DFT results

HSE06 hybrid DFT gives Au2CaP (space group Cm) a volume of 21.9 Å³/atom.
revPBE0 gives Hf2SnTiO8 (space group Cmm2) a volume of 12.0 Å³/atom.
HSE06 hybrid DFT gives Ag2Se (space group P-3m1) a computed band gap of 0.00 eV. As measured, Ag2Se (orthorhombic, P212121) has a band gap of 0.15 eV.
DFT (PBEsol) gives LiSrSb (space group P63/mmc) (remark: doubtful) a static dielectric constant of 26.5.
PBEsol+SOC gives Heusler Co2SiTi a net magnetic moment of 0.49 μB/atom. In experiments on it, the saturation moment per atom is 0.4725 μB (polycrystal, 2 K, SQUID-VSM saturation magnetization).
PET-MAD-S 1.6 (machine-learned potential) predicts that SSe3Sn8Te4 (space group R-3m) has a lowest optical phonon at the zone centre (negative if imaginary) of -93.11 cm⁻¹.
SevenNet-0 (machine-learned potential) predicts that HfPtS8Ti2 (space group C2/m) (remark: without LO-TO splitting) has a highest zone-center phonon frequency of 315 cm-1.
HSE06 hybrid DFT gives Ba2CdIn (space group Fm-3m) a formation energy of -0.39 eV/atom.
r2SCAN meta-GGA gives CdMg2Se4Zn (space group P-4m2) (-2% biaxial strain in the (110) plane) a lattice constant a of 4.196 Å, a lattice constant c of 11.64 Å, a density of 4.396 g/cm³, a mean distance to the nearest neighbour of 2.534 Å, a shortest distance from Cd to its first shell of neighbours of 2.631 Å and a longest distance from Cd to its first shell of neighbours of 2.631 Å.
SevenNet-0 (machine-learned potential) predicts that MnRh2 (space group C2/m) (remark: not the ground state) has a formation energy of -0.11 eV/atom.
optB88-vdW predicts that ordered MgS0.8Se0.2 (space group R3m) has a computed band gap of 2.76 eV.
r2SCAN meta-GGA gives Ge3N8Si2Sn (space group Pm) a density of 4.860 g/cm³, a mean distance to the nearest neighbour of 1.787 Å, a lattice constant a of 7.969 Å, a lattice constant b of 3.072 Å, a lattice constant c of 8.060 Å and a β of the conventional cell of 119.1 °.
DFT (PBEsol) predicts that TaW3Ru2 (space group Cmmm) (on the lattice of TaW3Ag2) has a density of states within about 0.2 eV of the Fermi level of 1.294 states/eV per atom, a Drude plasma energy (mean over directions) of 5.385 eV and a resistivity times mean free path, ρλ (mean over directions) of 7.346 10⁻¹⁶ Ω m².
r2SCAN meta-GGA predicts that Co3FePd2 (space group P2/m) (remark: without LO-TO splitting) has a highest zone-center phonon frequency of 284 cm-1.
DFT-LDA predicts that ordered Zn0.5Hg0.5Se (space group Cm) has a volume of 24.7 Å³/atom.
r2SCAN+SOC gives AlCTaTi (space group P63mc) a computed band gap of 0.00 eV.